Simulation summary

* Sn$_6$SbSe$_3$S$_2$ (C2/m): r2SCAN+rVV10 states at the Fermi level 0.27 per eV per atom
* SrSe2F10 (C2/c): r2SCAN+rVV10 elastic constant (C44) 20.4 GPa, elastic constant (C55) 15.9 GPa, elastic constant (C66) 12.4 GPa, elastic constant (C15) 3.5 GPa, elastic constant (C25) 0.8 GPa, elastic constant (C35) -0.7 GPa
* moschelite (mercury(I) iodide): r2SCAN+rVV10 density 7.74 g/cm³; vs expt.: density 7.7 g/cm³ (tetragonal)
* C11H17NO3S (P-1): r2SCAN+rVV10 hole mass (at 9° from [111]) 5.0 m_e, hole mass (at 26° from [110]) 20 m_e, hole mass (at 13° from [1−10]) 41 m_e
* Ir$_2$Ni (Cmcm): r2SCAN mean Bader basin volume (Ni) 9.6 Å³, mean Bader basin volume (Ir) 14.8 Å³
* Ti$_8$MgO$_{16}$ (P1): r2SCAN+U magnetisation 0.085 T
* In$_2$(N$_2$H$_6$)F$_8$·2H$_2$O (P$\bar{1}$): r2SCAN+rVV10 volume 9.2 Å³/atom; vs expt.: volume 9.39 Å³/atom (diffraction)
* BaLa2Cr2O7 (I4/mmm): r2SCAN+U electron mass (in the ab plane) 0.78 m_e, electron mass (along c) 2.8 m_e
* Cu2MnGe (P4/mmm): r2SCAN resistivity times mean free path along worst axis 18.0 ×10⁻¹⁶ Ω m²
* TiUK$_2$Se$_4$ (P2/m): r2SCAN+rVV10 band centre from the valence band top (filled shells, Ti 3d) -1.71 eV, electrons per atom (filled shells, Se 4p) 4.8, band centre from the valence band top (filled shells, Se 4p) -3.25 eV
* SrRhInSn (R3m): r2SCAN calculated band gap 0.00 eV
* Ni$_5$Se$_6$O$_{16}$H$_2$Cl$_4$ (C2/c): r2SCAN+U mean electron mass 6.10 m_e